| Crystal | Space group | Case | Method | Remark | Vacuum work function [eV] | experiment |
|---|---|---|---|---|---|---|
| GaSb3Se4Te2 | - | Br incorporated on the Se sublattice (site 1 of 4) in a sheet, 1/8 substitution | DFT-HSE06 | doubtful | 4.4 | - |
| (110) Al5Ni4Pt surface | P4/mmm | film thickness 4.1 Å | DFT-PBE | - | 4.6 | - |
| FeB-type TiSi | Pnma | (001) surface, 10.0 Å film | DFT (LDA) | - | 4.3 | - |
| (010) GeNi2Si surface | Pmc2_1 | film thickness 11.2 Å | DFT-PBE | - | 4.5 | - |
| MoSe2 (molybdenum diselenide) | P2_1/m | 2D sheet, 3-layer slab | DFT (LDA) | - | 5.4 | MoSe2 (hexagonal monolayer, P63/mmc): work function = 4.35 eV (monolayer, film, 300 K, UPS) |
| (11-20) AgW2 surface | P-3m1 | film thickness 9.3 Å | DFT-PBE | - | 4.9 | - |
| (100) Ag2As2Ba surface | I4/mmm | film thickness 4.5 Å | DFT-PBEsol | doubtful | 3.0 | - |
| W2Mo | Fmmm | (001) surface, 6.7 Å film | DFT-PBE | - | 4.9 | - |
| Bi4Sb2Te9 | - | Ti incorporated on the Sb sublattice in a sheet, 1/4 substitution | DFT-PBEsol | doubtful | 4.3 | - |
| Pb5S3Se2 | R-3m | (11-20) surface, 6.3 Å film | DFT-PBE | - | 4.2 | - |
| TiNb2Al9 | C2/m | (100) surface, 13.6 Å film | DFT (LDA) | - | 4.5 | - |
| PtSb2 (platinum diantimonide) | P-3m1 | (10-10) facet, film thickness 6.9 Å | optB88-vdW | - | 4.7 | - |